Simulation summary

CsNaMnF6 (space group F-43m) was studied in MACE-MPA-0 (machine-learned potential) (remark: without LO-TO splitting), where its ω_max(Γ) equals 553 cm⁻¹.
AlGaMn2 (space group Pmmm, No. 47) (ferromagnetic (100) sheets with alternating magnetization) was studied in RPBE, where its magnetic moment per atom equals 0.00 μ_B/atom.
Within GLLB-SC, S5Te3W4 (space group Cm, No. 8) is found to have a calculated minimum direct energy gap of 1.311 eV.
Within r2SCAN, Se3Te (space group P4/mmm, No. 123) (uniaxial strain ε = +0.8% along [001]) (remark: doubtful) is found to have an energy relative to the unstrained structure of 0.261 meV per atom.
Within r²SCAN+rVV10, BaO6SrW2 (space group Fm-3m, No. 225) is found to have a DOS within ~0.2 eV of E_F of 0.311 states/eV per atom.
Within rev-vdW-DF2, MoReS4 (space group P-6m2) is found to have a DOS within ~0.2 eV of E_F of 0.611 states/eV per atom.
Within PBE, tetragonal FLaO is found to have a formation energy of -3.84 eV/atom. Experiment gives FLaO (R-3m) a formation enthalpy of -1211 kJ/mol (powder, 298 K, oxide melt drop solution calorimetry).
GeSi9 (space group R3m, No. 160) (uniaxial strain ε = -0.8% along [0001]) was studied in GFN1-xTB (tight binding), where its calculated band-gap energy equals 0.31 eV.